Sc15Zr21B4C36 in Cm, slab: large by r2SCAN meta-GGA (remark: −2.38 eV and −2.34 eV on other faces) -> DFT-r2SCAN adsorption energy of atomic fluorine -0.50 eV
K₂S₅Ti₂ in C2/c, no. 15 by r²SCANh -> calculated minimum direct band gap 2.33 eV, volumetric mass density 2.55 g/cm^3, E_hull (compound itself excluded from the hull) 21 meV atom⁻¹
HfO₇V₂ in C2/c, no. 15 by r2SCAN meta-GGA -> average volume per atom 16.9 Å³/atom; vs experiment: HfO7V2 (Pa-3): volume = 16.77 Å³/atom (diffraction)
Zr₅In₂C₃H₂ in P3m1, no. 156 by DFT (PBEsol) -> volumetric mass density 6.84 g/cm^3, E_hull (compound itself excluded from the hull) 15 meV atom⁻¹, density of states at the Fermi level 0.28 per eV per atom
Ge in P2/m, no. 10 by r²SCAN+rVV10 -> average volume per atom 22.8 Å³/atom; vs experiment: Ge (Fd-3m): volume = 22.63 Å³/atom (diffraction)
HfGe2O6 in P42/mnm by r2SCAN meta-GGA -> static dielectric constant κ 19.3
Ni₂RuV₅ in Pmm2, no. 25 by r2SCAN meta-GGA -> volumetric mass density 7.81 g/cm^3, E_hull (compound itself excluded from the hull) 91 meV atom⁻¹, cohesive energy of the solid 5.05 eV atom⁻¹, density of states at the Fermi level 1.00 per eV per atom
Rh₃Y in R3̄m, no. 166, (112̄6)-oriented surface by r2SCAN meta-GGA -> work function 4.09 eV
alpha-MnAs in P63/mmc by r2SCAN meta-GGA -> minimum site-exchange energy of two unlike atoms 4.16 eV
RuP in P-1 by RPBE -> ΔE_H (RPBE) -0.34 eV
Ge₂PdSc₅ in Cmcm, no. 63 by revTPSS -> average volume per atom 19.8 Å³/atom
AlIn₂Mg₃P₃SSe₂ in Pmn2₁, no. 31 by HSE06 hybrid DFT -> calculated minimum direct band gap 2.63 eV